First-principles data

monoclinic ordered Ga1.5In0.5O3 in Cm, at a pressure of 5 GPa by WC -> average volume per atom 11.2 Å³/atom
Pd in Fm-3m by PBEsol -> average volume per atom 14.6 Å³/atom; vs experimental value: volume 14.71 Å³/atom (diffraction)
Ta2Nb2AsP3 in Cm, +1.2% biaxial strain in the (010) plane by optB88-vdW -> average volume per atom 16.8 Å³/atom
tetragonal barium iron niobium oxide (Ba2FeNbO6) in P4/mmm, +0.8% equibiaxial strain in (001) by PBEsol -> average volume per atom 13.3 Å³/atom
rhombohedral Sb in R-3m, at a pressure of 4.5 GPa by PBE+D3(BJ) -> average volume per atom 27.8 Å³/atom; vs experimental value: Sb (R-3m) at ambient pressure: volume 30.14 Å³/atom (diffraction)
rhombohedral thorium gallium carbide (ThGa2C) in R-3m by PBEsol -> average volume per atom 18.6 Å³/atom
monoclinic Ga2B4N5As in Cm by r2SCAN+rVV10 -> average volume per atom 12.8 Å³/atom
orthorhombic In in Pmmn, at a pressure of 1 GPa by vdW-DF2 -> average volume per atom 32.4 Å³/atom; vs experimental value: In (I4/mmm) at ambient pressure: volume 26.14 Å³/atom (diffraction)